Simulation summary

| Formula | System | Functional | Atomic volume [Å³/atom] | experiment |
|---|---|---|---|---|
| R-Nb2O5 | +1% biaxial strain in the (010) plane | MACE-MPA-0+D3(BJ) (machine-learned potential) | 14.7 | unstrained Nb2O5 (C2/m): volume 14.64 Å³/atom (diffraction) |